indium gallium arsenide (InGaAs$_2$) (space group P3m1), (11$\bar{2}$0) face, 8.4 Å film by DFT (r2SCAN) -> ionization potential (IP) 5.36 eV
lithium telluride (Li$_2$Te), film with its surfaces parallel to the (111) planes, about 11 Å thick, with Na for the outermost Li by DFT-PBE -> ionization potential (IP) 2.77 eV
HfTiO4 (space group I-4m2), (100) surface, 3.9 Å film by PBE+U -> ionization potential (IP) 7.00 eV
MgO (space group Fm-3m), (110) surface, 19.3 Å film by r2SCAN+D4 -> ionization potential (IP) 4.83 eV; vs observed: MgO (Fm-3m): ionisation energy = 6.7 eV (MIES)
Ge$_2$SSe (space group P2$_1$/m), isolated sheet, 3 layers by DFT (r2SCAN) -> ionization potential (IP) 4.89 eV; vs observed: Ge2SSe (alloy, Pnma): ionisation energy = 5.6 eV (XPS)
Sn$_2$SiGeSe$_8$, isolated sheet by HSE06@PBE -> ionization potential (IP) 6.19 eV
calcium chloride (CaCl$_2$), film with its surfaces parallel to the (111) planes, about 8 Å thick, with F for the outermost Cl by DFT-PBEsol -> ionization potential (IP) 6.27 eV
beryllium chloride (BeCl$_2$) (space group P$\bar{3}$m1), isolated sheet, 2 layers by PBEsol+D3(BJ) -> ionization potential (IP) 7.49 eV
magnesium zinc selenide (MgZnSe$_2$) (space group R3m), (11$\bar{2}$0) face, 12.2 Å film by WC -> ionization potential (IP) 5.95 eV
GeSc2SeTe3 (space group Imm2), (100) surface, 5.8 Å film by DFT (r2SCAN) -> ionization potential (IP) 5.03 eV
Na$_4$SSe (space group P4/mmm), (101) face, 15.3 Å film by LAK -> ionization potential (IP) 4.26 eV
1T-PtSe2 (space group P-3m1), sheet, 1 layer by DFT-PBE -> ionization potential (IP) 5.59 eV
β-gallium selenide, isolated sheet, 3 layers by HSE06+D3(BJ) -> ionization potential (IP) 5.75 eV; vs observed: GaSe (P-6m2): ionisation energy = 5.4 eV (ultraviolet photoemission in ultrahigh vacuum)
MgZnO2 (space group P3m1), (11-20) surface, 4.9 Å film by DFT-PBE -> ionization potential (IP) 5.67 eV
InSbTe3 (space group R3m), sheet, 1 layer by DFT (LDA) (remark: doubtful) -> ionization potential (IP) 4.88 eV
Ga5P3As2 (space group R3m), (11-20) surface, 7.8 Å film by DFT (LDA) -> ionization potential (IP) 5.27 eV